DFT results

At the r2SCAN level, Fe2ZrAl [Fm-3m] shows a total magnetic moment per atom of 0.00 Bohr magnetons per atom. According to r2SCAN, ScNbSn [P4/nmm] has a total magnetic moment per atom of 0.18 Bohr magnetons per atom. At the r2SCAN level, Zr5InGa2 intermetallic [I4/mcm] shows a total magnetic moment per atom of 0.44 Bohr magnetons per atom. At the r2SCAN+rVV10 level, CrTa2Te2Se4 [Pc] shows a total magnetic moment per atom of 0.00 Bohr magnetons per atom. According to r2SCAN+U, CsV(SO4)2 [P-3] has a total magnetic moment per atom of 0.17 Bohr magnetons per atom. At the r2SCAN level, SrVOSe2 [C2/m] shows a total magnetic moment per atom of 0.23 Bohr magnetons per atom. According to r2SCAN+rVV10, Na2NpBr6 [P42/mnm] has a total magnetic moment per atom of 0.33 Bohr magnetons per atom. According to r2SCAN+rVV10, the rubidium lead plutonium chloride RbPb2PuCl8 [Pmmm] has a total magnetic moment per atom of 0.42 Bohr magnetons per atom. According to r2SCAN+rVV10, Pu2OBr8 [Immm] has a total magnetic moment per atom of 0.00 Bohr magnetons per atom. At the r2SCAN level, the calcium iridium oxide CaIrO3 [R-3] shows a total magnetic moment per atom of 0.00 Bohr magnetons per atom. Measurements on CaIrO3 (Cmcm) find a saturation moment per atom of 0.008 μB (polycrystal, 5 K, SQUID magnetometry). At the r2SCAN+U level, the potassium calcium tungsten oxide K3Ca2WO6 [C2/m] shows a total magnetic moment per atom of 0.00 Bohr magnetons per atom. According to r2SCAN, La3PuO4Cl4 [Pmm2] has a total magnetic moment per atom of 0.42 Bohr magnetons per atom.